Simulation summary

PET-MAD-S 1.6 (machine-learned potential) run on Y3Au3Ag3Al2Ga [Imm2], +3.6% uniaxial strain along [001] (remark: without LO-TO splitting) finished: highest optical phonon frequency at Γ = 213 cm⁻¹
HSE run on OTa6 [C2/m, #12], under biaxial strain of -1.2% in the (001) plane finished: average DOS within approximately ±0.2 eV of the Fermi level = 0.403 states/eV per atom, E(ε) − E(0) = 5.244 meV per atom, average of the two in-plane principal stresses (tension taken as positive) = -4.482 GPa
r²SCAN run on Bi2HgSn [I-42d, #122] finished: formation energy = 0.1 eV/atom
rev-vdW-DF2 run on InKSe2 [P-3m1, #164] (remark: without LO-TO splitting) finished: highest optical phonon frequency at Γ = 191 cm⁻¹
r2SCAN+SOC run on C2NbTi2 [C2/c, #15] finished: average DOS within approximately ±0.2 eV of the Fermi level = 0.471 states/eV per atom
LDA run on Cu2RhSc [P4/mmm, #123] (remark: doubtful) finished: average vF = 4.728 10⁵ m/s
EAM (force field) run on Pd4PtAg4 [I4/mmm], +2% uniaxial strain along [001] (remark: without LO-TO splitting) finished: highest optical phonon frequency at Γ = 178 cm⁻¹
r2SCAN+D4 run on Ga2SSi [I-42d, #122] (remark: without LO-TO splitting) finished: highest optical phonon frequency at Γ = 417 cm⁻¹
PET-OMat-S (machine-learned potential) run on ScBiO3 [Cc], +3% biaxial strain in the (100) plane finished: cell volume per atom = 15 Å3/atom; vs experiment: unstrained ScBiO3 (C2): volume 13.73 Å³/atom (diffraction)
mTASK run on GaN [R3m, #160], using the AlN cell parameters finished: computed band gap = 3.3 eV; vs experiment: unstrained GaN (P63mc): band gap 3.39 eV (300 K)
SevenNet-l3i5 (machine-learned potential) run on IrNi5 [Cmmm, #65], under biaxial strain of -1.5% in the (010) plane finished: E(ε) − E(0) = 3.918 meV per atom, average of the two in-plane principal stresses (tension taken as positive) = -3.803 GPa
HSE run on K2O4RbRe [I-4, #82], pressure: 10 GPa finished: computed band gap = 3.8 eV
HSE run on MoNbPd [P4/nmm, #129], under biaxial strain of +2% in the (001) plane, other dimensions fixed finished: lowest zone-center optical phonon frequency (negative if imaginary) = 99.87 cm⁻¹
rVV10 run on TaPt2SSe5 [P3m1] finished: C33 = 37.59 GPa, C44 = 17.01 GPa, polycrystalline Poisson's ratio ν (Hill average) = 0.263
GGA-PBEsol run on GdNiAs [P63/mmc] finished: net spin moment = 2.4 μB per atom
SevenNet-0 (machine-learned potential) run on PV3 [Pm-3n, #223] finished: bulk modulus B0 = 193 GPa